formula; space group; case; method; remark; result; experiment
orthorhombic Hg₃MgSe₂Te₂; Pmm2, orthorhombic; P replacing Se (P_{Se}) (next to 4 Hg), 1-in-8 replacement; PET-OMat-S (machine-learned potential); -; substitution energy 1.0 eV; -
rhombohedral PbSnO₃ (lead metastannate); R3̄, rhombohedral; (112̄0) surface, 8.2 Å thick layer; r2SCAN; -; calculated smallest direct gap 3.139 eV; bulk PbSnO3 (Fd-3m): band gap 2.8 eV (powder, UV-vis diffuse reflectance)
tetragonal Cu₅Co₄; I4/mmm, tetragonal; -; mBEEF; -; "density of states within about 0.4 eV of the Fermi level 0.724 states/eV per atom; spin polarisation near the Fermi level -62.41 %; largest spin moment on one atom 1.901 μB"; -
rhombohedral Cu₃NiMg₂; R3̄m, rhombohedral; -; PBEsol; -; density of states within about 0.4 eV of the Fermi level 0.403 states/eV per atom; -
triclinic BiSb₂GaTe₆; P1, triclinic; neutral Sb vacancy (V_{Sb}) (site 1 of 2), 30-atom supercell, referenced to the pure elements; r²SCAN+rVV10; doubtful: it includes the strain energy of another functional's geometry; formation energy 1.2 eV; -
orthorhombic ZnLaGe₂; Cmcm, orthorhombic; -; r2SCAN; doubtful: it includes the strain energy of another functional's geometry; formation energy -0.6 eV per atom; -
trigonal PtHfTe₄; P3̄m1, trigonal; neutral antisite Hf on the Te sublattice (Hf_{Te}) (next to 3 Hf), 24-atom supercell; rVV10; -; density of states within about 0.4 eV of the Fermi level 0.506 states/eV per atom; -
rhombohedral Ir₃Sc₄; R3̄m, rhombohedral; -; r2SCAN; -; formation energy -1.0 eV per atom; -
(100) tetragonal SnZnCs₂Te₄ surface; I4̄2m, tetragonal; 13.5 Å thick layer; PBEsol; -; ionization potential 5.1 eV; -
Mo2V2S5Te3; P3m1; I substituting for Te (site 1 of 3), 1 in 9; PBEsol+DMFT; -; "largest lasting moment of a d shell in the paramagnet 0.655 μB; largest instantaneous moment of a d shell 1.930 μB"; -
(110) tetragonal RhLaP surface; I4₁md, tetragonal; 7.2 Å thick layer; optB88-vdW; -; work function 3.7 eV; -
BaSeS; Cmcm; -; r²SCAN+D3(BJ); -; calculated band gap 1.3 eV; -
(110) orthorhombic AlRbS₂ surface; Ama2, orthorhombic; 10.5 Å thick layer; HSE12+SOC; doubtful: it includes the strain energy of another functional's geometry; surface energy 0.6 J/m²; -
monoclinic AlIn₂; C2/c, monoclinic; -; HISS; -; density of states within about 0.2 eV of the Fermi level 0.374 states/eV per atom; -
(100) tetragonal NaK₂SbO₄ surface; I4̄, tetragonal; 9.2 Å thick layer; PBEsol; -; electron affinity 3.4 eV; -
Ti2Cl3I3; Amm2; -; PBEsol+DMFT; -; "largest lasting moment of a d shell in the paramagnet 0.587 μB; largest instantaneous moment of a d shell 1.480 μB"; -
trigonal In₃Pd₂; P3̄m1, trigonal; Cu replacing In (Cu_{In}) (11-fold site), 1-in-18 replacement; r2SCAN; -; density of states within about 0.4 eV of the Fermi level 0.308 states/eV per atom; -
monoclinic Si₂CGe; C2/m, monoclinic; -; r2SCAN; doubtful: it includes the strain energy of another functional's geometry; formation energy 0.4 eV per atom; -
Zn3V2O8; Cmce; Co substituting for Zn (site 1 of 2), 1 in 6; LDA; doubtful: it includes the strain energy of another functional's geometry; substitution energy 2.0 eV; -
tetragonal Al₄CuIr₅; P4/mmm, tetragonal; -; HSE06; -; density of states within about 0.2 eV of the Fermi level 0.172 states/eV per atom; -
hexagonal Pt₂Si₃; P6₃/mmc, hexagonal; Na replacing Si (Na_{Si}) (6-fold site), 1-in-18 replacement; r2SCAN; -; "lattice constant a 3.913 Å; lattice constant c 12.13 Å; mean distance from the doped site to its 6 nearest neighbours 2.796 Å; change in volume per atom 1.112 %"; -
Rh2PtIn; P4/mmm; neutral Pt vacancy, 32-atom cell, from the pure elements; HSE06; doubtful: it includes the strain energy of another functional's geometry; formation energy 2.2 eV; -
monoclinic Al₆GaAg₂; C2/m, monoclinic; neutral N interstitial (Nᵢ), 27-atom supercell; HSE06; -; density of states within about 0.4 eV of the Fermi level 0.320 states/eV per atom; -
orthorhombic Ir₂YSi₂; Cmme, orthorhombic; Hf replacing Y (Hf_{Y}), 1-in-6 replacement; optB88-vdW; -; density of states within about 0.4 eV of the Fermi level 0.447 states/eV per atom; -